ZnPt₂Hf (Fm3̄m, cubic) by r²SCAN → net magnetic moment μ 0.00 μB/atom
Ga₂BeSiN₄ (Pna2₁, orthorhombic) by r²SCAN → net magnetic moment μ 0.00 μB/atom
Bi₂Ti₂N (R3̄m, rhombohedral) by vdW-DF-cx → net magnetic moment μ 0.00 μB/atom
Be₂Fe (Fd3̄m, cubic) by r²SCAN → net magnetic moment μ 0.73 μB/atom [measured: Be2Fe (P63/mmc): saturation moment per atom 0.6467 μB (5 K, magnetization)]
Sr₃RbAsI₄ (P2₁/m, monoclinic) by r²SCAN → net magnetic moment μ 0.00 μB/atom
AlSc₃N₂ (P6₃/mmc, hexagonal) by r²SCAN → net magnetic moment μ 0.00 μB/atom
SbAsTeSeS (P2₁/c, monoclinic) by HSE06+D3 → net magnetic moment μ 0.00 μB/atom
Al₂Mg₂LiPTe₄ (P2₁, monoclinic) by HSEsol → net magnetic moment μ 0.00 μB/atom
Co2Cr3O12 (Pbcn) by r²SCAN → net magnetic moment μ 0.00 μB/atom
Hf₇N₈ (Fm3̄m, cubic) by r²SCAN → net magnetic moment μ 0.00 μB/atom
Mg₃TeO₆ (Ia3̄, cubic) by r²SCAN → net magnetic moment μ 0.00 μB/atom
pyrochlore Y₂Ge₂O₇ (Fd3̄m, cubic) by GGA-PBEsol → net magnetic moment μ 0.00 μB/atom
TlNa₆Te₂ (P3m1, trigonal) by r²SCAN+rVV10 → net magnetic moment μ 0.00 μB/atom
Mo₂Ge₂C (P6₃/mmc, hexagonal) by r²SCAN → net magnetic moment μ 0.00 μB/atom
Ti14Sn4TaMoO40 (P-1) by r²SCAN → net magnetic moment μ 0.00 μB/atom
Zr6Ge2Si9P (Cmcm) by r²SCAN → net magnetic moment μ 0.00 μB/atom
Fe5Ga3 (Cmmm) by r²SCAN → net magnetic moment μ 1.63 μB/atom
La₇Ni₈InO₃₂ (P1, triclinic) by r²SCAN+U → net magnetic moment μ 0.00 μB/atom
Mn₄Y₃CaSrNaK₂O₁₆ (P1, triclinic) by r²SCAN (remark: the magnetic order is undecided) → net magnetic moment μ 0.43 μB/atom
CaLa2Mg3Ag3As6 (P31m) by r²SCAN → net magnetic moment μ 0.00 μB/atom
Ti₄Pd₂CsTe₈ (R3̄m, rhombohedral) by r²SCAN+rVV10 → net magnetic moment μ 0.00 μB/atom
TiGd₁₅O₂₄ (R3̄, rhombohedral) by r²SCAN (remark: the magnetic order is undecided) → net magnetic moment μ 0.50 μB/atom
Zn₂Au₃Y (P3̄m1, trigonal) by r²SCAN → net magnetic moment μ 0.00 μB/atom
VCrAl₃SiO₁₂ (P1̄, triclinic) by r²SCAN → net magnetic moment μ 0.00 μB/atom
GaAl3Te4 (R-3m) by HSE06+D3 → net magnetic moment μ 0.00 μB/atom
Zn₂BiSb₃O₁₂ (Cmm2, orthorhombic) by HSE06 → net magnetic moment μ 0.00 μB/atom
CuGe₂ (Fm3̄m, cubic) by r²SCAN → net magnetic moment μ 0.00 μB/atom
ScHo₃Pb₄O₁₄ (R3̄m, rhombohedral) by r²SCAN (remark: 4f moments left out) → net magnetic moment μ 0.00 μB/atom
UZnO₄ (P2/c, monoclinic) by r²SCAN → net magnetic moment μ 0.00 μB/atom
Mg₃Cs₂S₄ (Ibam, orthorhombic) by r²SCAN+rVV10 → net magnetic moment μ 0.00 μB/atom
Al₁₃Na₃Te₂₀ (R3, rhombohedral) by r²SCAN+rVV10 → net magnetic moment μ 0.00 μB/atom
Mn₅GeB₂ (I4/mcm, tetragonal) by r²SCAN → net magnetic moment μ 1.33 μB/atom